DFT results

compound, symmetry, case, functional, remark, result, experiment
CdBiSbF8, Cm, on the lattice of MgBiSbF8, HSE06+BSE, -, binding energy of the lowest direct exciton 0.998 eV; energy of the lowest bright exciton 4.835 eV; refractive index at 589 nm with excitons 1.879, -
InSrNaF6, "P312, #149", cell parameters taken from NaSrGaF6, HSE06+BSE, -, binding energy of the lowest direct exciton 2.185 eV; energy of the lowest bright exciton 5.987 eV; refractive index at 589 nm with excitons 1.520, -
InYSc6O12, "R-3, #148", cell parameters taken from Sc6YGaO12, HSE06+BSE, -, binding energy of the lowest direct exciton 0.808 eV; energy of the lowest bright exciton 5.702 eV; refractive index at 589 nm with excitons 2.095, -
GeSe2O6, "P2_1/c, #14", -1% (100) biaxial strain, HSE06+BSE, -, binding energy of the lowest direct exciton 0.816 eV; energy of the lowest bright exciton 5.117 eV; refractive index at 589 nm with excitons 1.974, -
wolframite InTaO4, P2/c, +2.25% shear strain between [100] and [010], HSE06+BSE, -, binding energy of the lowest direct exciton 0.526 eV; energy of the lowest bright exciton 5.012 eV; refractive index at 589 nm with excitons 2.234, -
elpasolite Cs2KAlF6, Fm-3m, -, HSE06+BSE, -, binding energy of the lowest direct exciton 1.326 eV; refractive index at 589 nm with excitons 1.550, -
beta-silicon nitride, -, "ε_biax = +1.5% in the (0001) plane, all other strains zero", HSE06+BSE, -, binding energy of the lowest direct exciton 0.426 eV; refractive index at 589 nm with excitons 2.066, "unstrained Si3N4 (β, P63/m): refractive index 2.05 (at 589 nm, in the basal plane); unstrained Si3N4 (γ, spinel, Fd-3m): exciton binding energy 0.65 eV (approximate)"
Si2CN4, "Aea2, #41", -0.5% (001) biaxial strain, HSE06+BSE, -, binding energy of the lowest direct exciton 1.411 eV; refractive index at 589 nm with excitons 1.880, -
LaGe2NbO8, "I-4m2, #119", -, HSE06+BSE, doubtful, binding energy of the lowest direct exciton 0.763 eV; refractive index at 589 nm with excitons 2.241, -
AlTaO4 (aluminum tantalate), "F-43m, #216", cell parameters taken from GaTaO4, HSE06+BSE, -, binding energy of the lowest direct exciton 2.356 eV; energy of the lowest bright exciton 4.267 eV; refractive index at 589 nm with excitons 1.641, -
Mg2GeZnO4, "Pmm2, #25", cell parameters taken from Mg2SnZnO4, G0W0+BSE, -, binding energy of the lowest direct exciton 0.515 eV; energy of the lowest bright exciton 2.898 eV; refractive index at 589 nm with excitons 2.465, -
MgS2, Pa-3, "+2% biaxial strain in the (001) plane, other dimensions held", G0W0+BSE, -, binding energy of the lowest direct exciton 0.690 eV; energy of the lowest bright exciton 3.906 eV; refractive index at 589 nm with excitons 2.298, -
BiLi2NaI6, "R3, #146", +3% (0001) biaxial strain, HSE06+BSE, -, binding energy of the lowest direct exciton 0.690 eV; energy of the lowest bright exciton 2.748 eV; refractive index at 589 nm with excitons 2.576, -
WKCsO2F4, "Cm, #8", "ε_biax = +3% in the (001) plane, all other strains zero", HSE06+BSE, -, binding energy of the lowest direct exciton 3.396 eV, -
ScTaO4 (scandium tantalate), "C2/c, #15", -, HSE06+BSE, -, binding energy of the lowest direct exciton 0.471 eV; refractive index at 589 nm with excitons 2.308, -
RbKP2F8, C2, -, HSE06+BSE, -, binding energy of the lowest direct exciton 2.199 eV; energy of the lowest bright exciton 4.038 eV; refractive index at 589 nm with excitons 1.580, -
LiHF, "C2/m, #12", -, HSE06+BSE, -, binding energy of the lowest direct exciton 1.724 eV; energy of the lowest bright exciton 7.647 eV; refractive index at 589 nm with excitons 1.475, -
Rb2TeO3, P321, +1.5% biaxial strain in the (0001) plane, HSE06+BSE, -, binding energy of the lowest direct exciton 1.857 eV; energy of the lowest bright exciton 3.388 eV; refractive index at 589 nm with excitons 1.819, -
MnCN2, R-3m, -, HSE06+BSE, -, binding energy of the lowest direct exciton 0.495 eV; energy of the lowest bright exciton 3.462 eV; refractive index at 589 nm with excitons 2.290, -
TiHf2SiO8, "I-4m2, #119", -, HSE06+BSE, -, binding energy of the lowest direct exciton 0.592 eV; energy of the lowest bright exciton 4.880 eV; refractive index at 589 nm with excitons 2.101, -
K2PbF2Cl2, I4/mmm, -, HSE06+BSE, -, binding energy of the lowest direct exciton 0.778 eV; energy of the lowest bright exciton 3.724 eV; refractive index at 589 nm with excitons 1.892, -
delafossite CuYO2, "R-3m, #166", -, HSE06+BSE, -, binding energy of the lowest direct exciton 0.950 eV; energy of the lowest bright exciton 3.463 eV; onset of strong absorption (10 per μm) 3.255 eV; reflectance at 589 nm 16.31 %; refractive index at 589 nm 2.355, -
ZrTl2F6, "P-3m1, #164", +2% (0001) biaxial strain, HSE06+BSE, -, binding energy of the lowest direct exciton 0.826 eV; energy of the lowest bright exciton 5.446 eV; refractive index at 589 nm with excitons 1.907, -
RbAsCl3F, P1, -1.5% biaxial strain in the (001) plane, HSE06+BSE, -, binding energy of the lowest direct exciton 1.706 eV; energy of the lowest bright exciton 3.150 eV; refractive index at 589 nm with excitons 1.920, -
AlNbO4 (aluminum niobate), "P2/c, #13", "ε_biax = +2% in the (100) plane, all other strains zero", G0W0+BSE, -, binding energy of the lowest direct exciton 0.720 eV; energy of the lowest bright exciton 4.341 eV; refractive index at 589 nm with excitons 2.280, -
TaLiNaCsS4, "I-4, #82", -, HSE06+BSE, -, binding energy of the lowest direct exciton 1.264 eV; energy of the lowest bright exciton 2.715 eV, -
3R-copper aluminum oxide, -, "ε_biax = -3% in the (11-20) plane, all other strains zero", HSE06+BSE, -, binding energy of the lowest direct exciton 0.491 eV; energy of the lowest bright exciton 3.362 eV; refractive index at 589 nm with excitons 2.573, -
Fe2AgIO6, "R3, #146", -, HSE06+BSE, -, binding energy of the lowest direct exciton 0.546 eV; energy of the lowest bright exciton 2.812 eV; refractive index at 589 nm with excitons 2.648, -
AlB2N3, "I-4m2, #119", -, HSE06+BSE, -, binding energy of the lowest direct exciton 0.316 eV; refractive index at 589 nm with excitons 2.174, -
BaSrCaF6, Imm2, -, G0W0+BSE, -, binding energy of the lowest direct exciton 1.194 eV; energy of the lowest bright exciton 8.881 eV; refractive index at 589 nm with excitons 1.507, "BaSrCaF6 (alloy, Fm-3m): refractive index 1.4527 (at 633 nm, prism refractometer)"
ordered Sn0.5Si0.5O2, "I-4, #82", -, HSE06+BSE, -, binding energy of the lowest direct exciton 1.541 eV; energy of the lowest bright exciton 4.139 eV; refractive index at 589 nm with excitons 1.699, -
LaNbO4, I41/amd, -, HSE06+BSE, doubtful, binding energy of the lowest direct exciton 0.915 eV; energy of the lowest bright exciton 5.067 eV; refractive index at 589 nm with excitons 2.041, "LaNbO4 (C2/c): refractive index 2.087 (at 589 nm, least principal value)"